We ran mBJ on Sr3HfTi2O9 [No. 65] ((001) biaxial strain, ε = +2%) and found that its hole mass (harmonic mean over directions) is 1.605 m_e. We ran GGA-PBE on K4Li2AsP [No. 38] ((001) biaxial strain, ε = -1.5%) and found that its longest distance from Li to its first shell of neighbours is 2.489 Å and its strain normal to the (001) plane is 1.087 %. When Sn3C2Ge [Cm] is calculated with MACE-MPA-0 (machine-learned potential), the volume is 20.0 Å³/atom. When VNbCN [P3m1] is calculated with PET-OMAD-S (machine-learned potential), the energy of formation is -0.79 eV/atom. Experiment gives YP (Fm-3m) a volume of 22.69 Å³/atom (diffraction). We ran r²SCAN on YP [No. 225] and found that its volume is 22.9 Å³/atom. We ran r²SCAN on IrNi3Si8 [No. 123] and found that its density of states within about 0.4 eV of the Fermi level is 0.180 states/eV per atom. When WRu [P4/mmm] is calculated with GGA-PBEsol, the density is 16.25 g/cm³, the mean distance to the nearest neighbour is 2.732 Å, the lattice constant a is 2.760 Å, the lattice constant c is 3.823 Å and the mean distance from the W site to its 14 nearest neighbours is 2.896 Å. We ran LDA on Sr2TiNbO6 [No. 123] ((110) biaxial strain, ε = -2.4%) and found that its density of states within about 0.2 eV of the Fermi level is 0.183 states/eV per atom.